Calculated properties

Hf4GaN2 (Cmcm) by DFT-r2SCAN -> shear modulus of elasticity 104 GPa, elastic modulus 266 GPa
Ag3 Sn1 Te3 (P21/c, No. 14) by DFT-HSE06 -> calculated bandgap 0.77 eV
C1 N3 Ti4(01-18) surface (R-3m, No. 166) by RPBE (remark: on (01−18), next to C and Ti, at a higher saddle than the lowest, with the bond at 1.57 Å) -> N2 dissociation TS energy (RPBE) 3.082 eV
In3Al8BiSb12 (P1), (100) surface by DFT-r2SCAN -> specific surface energy 0.46 J/m²
Be1 Mg1 Te2 (I-42d, No. 122), start: r²SCAN by G₀W₀@r2SCAN -> lowest direct QP gap from one-shot GW starting from r2SCAN 3.53 eV, offset of the smallest direct gap above the band gap in G0W0 starting from r2SCAN 0.00 eV
double perovskite barium indium niobate by DFT-r2SCAN -> average volume per atom 14.3 Å³ per atom
CuNiMnO4 (P4322) by r2SCAN+U -> magnetic moment per atom 0.57 Bohr magnetons per atom
A15 Nb3Bi by DFT-r2SCAN -> average volume per atom 19.2 Å³ per atom
BEL (La2Be2O5) (C2/c, No. 15) by an optimally tuned hybrid with spin-orbit coupling -> calculated bandgap 6.42 eV
wakefieldite (yttrium vanadate) by DFT-r2SCAN -> calculated bandgap 3.34 eV [measured: band gap 3.8 eV]
Cd3 Cs2 Te4 (Ibam, No. 72) by DFT-PBEsol -> formation enthalpy -0.69 eV per atom
Zr7Nb(P2O7)8 (P-1) by PBE0 (remark: the magnetic order is undecided) -> magnetic moment per atom 0.01 Bohr magnetons per atom
Co2 Ga8 Mn1 (P4/mmm, No. 123) by DFT-r2SCAN -> formation enthalpy -0.03 eV per atom
TaP2 (C2/m) by DFT-r2SCAN -> formation enthalpy -0.75 eV per atom
As4 La3 Rh7(112) surface (C2/m, No. 12) by RPBE -> RPBE ΔE_ads(*H) -0.67 eV, CH3 adsorption energy using the revised PBE functional of Hammer, Hansen and Nørskov 0.55 eV, RPBE ΔΔE_ads (H − CH3) -1.22 eV
aluminium antimonide (AlSb) by HSEsol -> average volume per atom 28.8 Å³ per atom [measured: volume 28.86 Å³/atom (diffraction)]
Mg1 S1 Se1 Zn1(11-20) surface (R3m, No. 160) by DFT-r2SCAN -> r²SCAN adsorption energy E_ads of molecularly adsorbed H2 -0.15 eV
scheelite-type sodium dysprosium double tungstate (I-4, No. 82) by DD-r2SCANH (remark: 4f levels left out) -> energy by which the lowest direct gap exceeds the band gap with the DD-r2SCANH functional 0.03 eV
titanium(IV) oxide(B) (C2/m, No. 12), neutral oxygen vacancy by r2SCAN+rVV10 -> change in net magnetic moment per vacancy 0.00 μ_B
N6 Ta3 Y1 (P21/m, No. 11) by r2SCANh -> formation enthalpy -1.39 eV per atom
Se1 Si2 (Cmcm, No. 63) by TASK -> excess of the minimum direct energy gap over Eg (DFT, TASK functional) 0.00 eV
spinel CdFe2O4 (Fd-3m), (100) surface by r2SCAN+U -> adsorption energy E_ads of NH3 on a surface metal or metalloid cation -1.24 eV
Hg4BeSe5 (I-4), start: HSE06 by G₀W₀@HSE06 -> min. Eg^dir (G0W0, HSE06 start) 0.84 eV, minimum direct gap minus fundamental gap (G0W0 on HSE06) 0.00 eV
Ho2 Se2 Te1(011) surface (Immm, No. 71) by r2SCAN+rVV10 -> specific surface energy 0.49 J/m²
Ir1 Ti1 Zn1(10-10) surface (P63/mmc, No. 194) by DFT-r2SCAN -> specific surface energy 1.80 J/m²
Ag2 F6 Pt1 (R-3, No. 148) by DFT-HSE06 -> calculated bandgap 4.26 eV
Cu2 Sn2 Sr1(20-1) surface (C2/m, No. 12) by DFT-r2SCAN -> vacuum work function 2.90 eV
La2 Mg1 Nb1 O6 (P21/c, No. 14), fluorine interstitial defect by DFT-r2SCAN -> F binding energy (one added atom) 3.17 eV, ΔV_rel(F_i) 8.7 Å3, change in total magnetic moment of the cell on adding one F atom -1 μ_B
Cu2 Ti1 Zr3(311) surface (Fd-3m, No. 227) by DFT-r2SCAN -> specific surface energy 1.89 J/m²
Li2Co3B2 (Pbam) by DFT-r2SCAN -> calculated density 5.62 g/cm³, formation energy with respect to competing phases 33 meV/atom, atomisation energy per atom 4.38 eV per atom, DOS(EF) 0.27 per eV per atom
In3 Pb3 Tb2 (Pmmm, No. 47) by r2SCAN+rVV10 -> average volume per atom 26.1 Å³ per atom
Cd1 S4 Sn1 Tl2 (I-42m, No. 121) by r2SCAN+rVV10 -> formation enthalpy -0.58 eV per atom